Crystal, Symmetry, System, Method, Result, lab value
PaF5, I4/m, -, r2SCAN+rVV10, calculated band gap 4.68 eV, -
Cu2ZnO4, Imma, -, DFT (r2SCAN), net moment 0.57 μB/atom, -
Ba3Sc4O9, R-3m, temperature: 1200, "PET-MAD corrected by r2SCAN, by heating in classical dynamics", temperature of its mean structure's first change of symmetry in dynamics under a potential corrected by DFT 338 K, -
Sc3NiCuSi, P2_1/m, -, DFT (r2SCAN), volume 17.6 Å³/atom, -
CsLiCdSe2, P4_2/mmc, -, DFT (r2SCAN), density 4.73 g/cm³; cohesive energy 2.93 eV/atom, -
Si2BON3, Ima2, -, DFT (r2SCAN), density 2.29 g/cm³; cohesive energy 6.31 eV/atom, -
SrFeO3, P6_3/mmc, -, DFT (r2SCAN), volume 11.4 Å³/atom, -
La3EuO4Se2, Pm, "U: 5, valence: 3", "r2SCAN+U, with Eu³⁺ and U = 5 eV", position of the highest filled 4f level by r2SCAN+U -5.4 eV; position of the lowest empty 4f level by r2SCAN+U 0.4 eV, -
ZrVN, P4/nmm, -, DFT-PBE, net moment 0.00 μB/atom, -
Sr2Mn2O5, Fmm2, -, r2SCAN+U, volume 13.0 Å³/atom, Sr2Mn2O5 (Pbam): volume 12.58 Å³/atom (diffraction)
Mo3N4S7Cl4, P1, -, r2SCAN+rVV10, energy of formation -0.62 eV/atom, -
BiGaO3, Cm, -, HSE06+D3, calculated least direct gap 4.07 eV; calculated band gap with spin-orbit coupling 3.04 eV; density 8.62 g/cm³; energy above competing phases 21 meV/atom, -
GdS2, P2_1/c, -, r2SCAN+rVV10, net moment 0.00 μB/atom, -
BeP2O6, P6_222, -, r2SCAN+rVV10, density 1.32 g/cm³; energy above competing phases 73 meV/atom; cohesive energy 5.58 eV/atom, -
Ca3AsN, Pnma, start: r²SCAN, G₀W₀@r2SCAN, least direct gap by G0W0 from r2SCAN 2.11 eV; excess of the least direct gap over the band gap by G0W0 from r2SCAN 0.00 eV, -
CrSbO3, R3m, -, r2SCAN+U, largest atomic moment 2.38 μB; magnetisation 0.00 T; lead of parallel spins over the best other order -5.5 meV per magnetic atom, -
RuSi4P4, Cc, -, DFT (r2SCAN), density 3.69 g/cm³; energy above competing phases 49 meV/atom; cohesive energy 4.64 eV/atom, -
TaCoNi, Imma, -, DFT (r2SCAN), largest atomic moment 1.36 μB; magnetisation 0.00 T; size of the spin polarisation at Fermi level 0.0 %; lead of parallel spins over the best other order -37 meV per magnetic atom, -
NaTaN2, R-3m, -, DFT (r2SCAN), energy of formation -1.13 eV/atom, -
Sr3Bi2, R-3c, -, r2SCAN+rVV10, density 4.96 g/cm³; cohesive energy 3.20 eV/atom, -
SrCuN, I4/mmm, -, hybrid DFT (HSE06), calculated band gap 0.56 eV, -
LaYNi2O6, P21, -, DFT (r2SCAN), net moment 0.20 μB/atom, -
CuRhF6, R-3, -, DFT (r2SCAN), shear modulus 38 GPa; Young's modulus 93 GPa, -
CsCu3Se2, C2/m, -, hybrid DFT (HSE06), calculated least direct gap 1.18 eV, -
SrTa2NbO6, Immm, -, DFT (r2SCAN), energy of formation -2.90 eV/atom, -
Sb2TeSe2, R-3m, -, r2SCAN+D4, density 6.00 g/cm³; energy above competing phases 14 meV/atom, -
Y4UIr, P4/mcc, -, DFT-PBE, density 7.86 g/cm³; energy above competing phases 242 meV/atom; cohesive energy 5.20 eV/atom; states at Fermi level 1.84 per eV per atom, -
chalcopyrite AgFeSe2, -, -, TASK, calculated excess of the least direct gap over the band gap in TASK 0.31 eV, -
LiAlSiO4, Pc, -, DFT (r2SCAN), calculated band gap 5.95 eV, -
CsNbBr6, F-43m, -, r2SCAN+rVV10, shear modulus 5 GPa; Young's modulus 13 GPa, -
Sr2ZnO2Cl2, I4/mmm, -, HSEsol, volume 17.5 Å³/atom, -
InVWO7, R3, -, DFT (r2SCAN), volume 19.1 Å³/atom, -